First-principles data

We ran PBEsol on the point defect In$_{\mathrm{Au}}$ in AuSrSi$_{3}$ (space group I4mm) (1 out of 5) and found that its a-axis length is 4.464 angstrom, its lattice constant c is 9.776 angstrom, its average bond length at the dopant site (5 nearest neighbors) is 2.671 angstrom and its relative change in mean atomic volume is 2.398 %.

We ran PBEsol on Ge$_{2}$SiN$_{4}$ (space group Pm) and found that its theoretical E$_{g}$ is 2.8 eV.

When Li$_{3}$PSe$_{4}$ (lithium tetraselenophosphate) (space group I$\bar{4}$2m) is calculated with SevenNet-0+D3(BJ) (machine-learned potential), the Hill shear modulus is 4.43 GPa, the Young's modulus (Voigt–Reuss–Hill average) is 12.59 GPa, the elastic stiffness coefficient c$_{11}$ is 36.47 GPa, the elastic stiffness coefficient c$_{12}$ is 24.16 GPa, the elastic stiffness coefficient c$_{13}$ is 24.51 GPa and the elastic stiffness coefficient c$_{33}$ is 25.82 GPa.

When monoclinic KO$_{3}$Cl (0 1 0) (11.2 Å slab) is calculated with PBEsol, the theoretical min. direct gap is 5.150 eV. When bulk KO3Cl (P21/m) is measured, the band gap is 8.0 eV (reflection and photoemission yield spectra).

We ran PBE+D3(BJ) on the (110) surface of B2 AuMg (space group Pm-3m) (9.2 Å film) and found that its DOS within ~0.2 eV of E$_{F}$ is 0.342 states/eV per atom.

When triclinic GaAlIn2S6 (space group P1, No. 1) is calculated with PET-OMAD-S (machine-learned potential), the formation enthalpy is -0.7 eV per atom.

When orthorhombic sodium tetrafluoroborate (0 0 1) (3.4 Å slab) is calculated with PBE, the CBM depth below vacuum is 1.6 eV.

We ran PBE+D3(BJ) on a sheet of VSn4S10 (space group C2/m) (2 layers) and found that its max. atomic spin moment m$_{s}$ is 0.910 Bohr magnetons.

When the neutral point defect V$_{\mathrm{O}}$ in α-tin monoxide (space group P4/nmm) (+0.5% biaxial strain in the (001) plane, 32-atom supercell) is calculated with optB86b-vdW, the DOS within ~0.4 eV of E$_{F}$ is 0.051 states/eV per atom.

We ran rSCAN on MgO (magnesium oxide) and found that its speed of sound (longitudinal, polycrystalline) is 9.928 km/s, its transverse acoustic velocity v$_{T}$ in polycrystalline form is 6.196 km/s and its Debye temperature Θ$_{D}$ from the average sound velocity is 971.1 K. Experiment gives MgO (Fm-3m) a longitudinal speed of sound of 9.707 km/s (rock salt, 300 K, Hill average of single-crystal elastic constants, ultrasonic pulse), a transverse speed of sound of 6.014 km/s (rock salt, 300 K, Hill average of single-crystal constants, ultrasonic pulse) and a Debye temperature of 946 K (limit as T approaches 0 K).

When MgSrSeTe (11$\bar{2}$0) (space group R3m) (6.5 Å slab) is calculated with PBE, the surface energy is 0.5 J/m².

We ran LDA on the (0 0 1) face of BaSi (barium monosilicide) (space group Cmcm) (16.4 Å slab) and found that its surface energy is 0.7 J/m².

We ran PBEsol on Cd substituting for In (site 2 of 2) in ScAlIn2N4 (space group P2/m) (under -1% of biaxial strain in the (001) plane (on the ordered crystal's own axes), 1 in 8) (remark: doubtful: it includes the strain energy of another functional's geometry) and found that its energy of substitution is 1.8 eV.

We ran PBEsol on the point defect Ga$_{\mathrm{Co}}$ in Pt$_{6}$CoHf (space group P4/mmm) (1 out of 4) and found that its DOS within ~0.4 eV of E$_{F}$ is 0.886 states/eV per atom, its degree of spin polarisation around E$_{F}$ is -9.63 %, its total magnetization of the cell is 3.423 Bohr magnetons and its max. atomic spin moment m$_{s}$ is 2.159 Bohr magnetons.

We ran PBEsol on M'-type yttrium tantalate (0 1 0) (5.4 Å slab) and found that its mean NN distance is 1.943 angstrom, its separation of the film's two opposite outermost atomic planes is 4.521 angstrom and its shortest interatomic distance d$_{min}$ is 1.838 angstrom.

When the neutral point defect Al$_{\mathrm{Ga}}$ in Al$_{3}$GaP$_{2}$Sb$_{2}$ (space group P$\bar{4}$m2) (32-atom cell, chemical potentials of the pure elements) is calculated with revTPSS (remark: doubtful: it includes the strain energy of another functional's geometry), the formation energy E$_{f}$ is 0.0 eV.

We ran PBEsol on SnSi$_{5}$ (0 1 0) (space group Imm2) (17.8 Å slab, dangling bonds saturated with H) and found that its theoretical min. direct gap is 0.427 eV.

When a neutral Si interstitial in 6R-CaSi2 (space group R-3m) (24-atom cell, Ca-rich) is calculated with PBEsol, the formation energy E$_{f}$ is 2.5 eV.

We ran PBE on NbTa$_{2}$C$_{3}$ (0 0 1) (space group Immm) (14.1 Å slab) and found that its WF is 4.2 eV.

When the point defect Bi$_{\mathrm{Te}}$ in ordered Hg$_{0.75}$Zn$_{0.25}$Te (space group P$\bar{4}$3m) (1 out of 16) is calculated with PBEsol (remark: doubtful), the energy of substitution is 1.2 eV.

We ran PBE on ordered Si$_{3.5}$Ge$_{1.5}$C$_{2}$ (space group R3m) and found that its formation enthalpy is 0.3 eV per atom.

When the neutral point defect H$_{\mathrm{i}}$ in MnRbSb (space group P4/nmm) (biaxially strained by -1.5% in the (001) plane (ordered-cell indices), supercell of 24 atoms) is calculated with r²SCAN+rVV10, the total magnetization of the cell is 1 Bohr magnetons and the max. atomic spin moment m$_{s}$ is 4.109 Bohr magnetons.

When D022 titanium trialuminide (1 0 0) (7.6 Å slab) is calculated with PBEsol, the DOS within ~0.2 eV of E$_{F}$ is 0.744 states/eV per atom.

We ran PBEsol on the neutral point defect Nb$_{\mathrm{Ge}}$ (site 2 of 2) in ScGe$_{2}$NbO$_{8}$ (space group I$\bar{4}$) (simulation box of 24 atoms) (remark: doubtful) and found that its total magnetization of the cell is 1 Bohr magnetons and its max. atomic spin moment m$_{s}$ is 0.230 Bohr magnetons.